Simulation summary

In the lab, TaCo2Ga (Fm-3m) shows a = 5.923 Å (diffraction).
Task: estimate the r2SCAN result for Heusler TaCo₂Ga.
Answer: lattice constant a 5.912 Å, density 11.85 g/cm³, mean distance to the nearest neighbour 2.560 Å, shortest distance from Ta to its first shell of neighbours 2.560 Å and longest distance from Ta to its first shell of neighbours 2.560 Å

Measurements on Mg2GeO4 (spinel, Fd-3m) find a refractive index of 1.768 (at 589 nm).
Task: estimate the HSE06+BSE result for Mg2GeO4 in Imma.
Answer: refractive index at 589 nm with excitons 1.837

Task: estimate the r2SCAN result for rhombohedral magnesium zirconate in R3̄, rhombohedral.
Answer: volume 11.6 Å³ per atom

Task: estimate the GW (G0W0@r²SCAN) result for cubic Cs₂AgPBr₆ in Fm3̄m, cubic.
Answer: calculated band gap 1.39 eV